Mn2Co3In [Cmmm] / PBEsol / volume 12.2 Å³/atom
rhombohedral BaRh₂Sn intermetallic [R3̄m], +1.5% uniaxial strain along [0001] / r2SCAN / volume 25.6 Å³/atom
half-Heusler DyPdBi / PBEsol (remark: not the ground state) / volume 24.5 Å³/atom
AuCu I / LDA / volume 13.8 Å³/atom [lab value: volume 14.39 Å³/atom (diffraction)]
tetragonal Sc₂ZrZn intermetallic [P4/mmm] / MS-B86bl / volume 21.5 Å³/atom
Li2O [Fm-3m] / PBEsol / volume 8.0 Å³/atom [lab value: volume 8.23 Å³/atom (diffraction)]
trigonal Na₂HfAs₂ (sodium hafnium arsenide) [P3̄m1] / TPSS / volume 23.2 Å³/atom
orthorhombic In₂SeBr₂Cl₂ [Fmmm] / LDA / volume 28.4 Å³/atom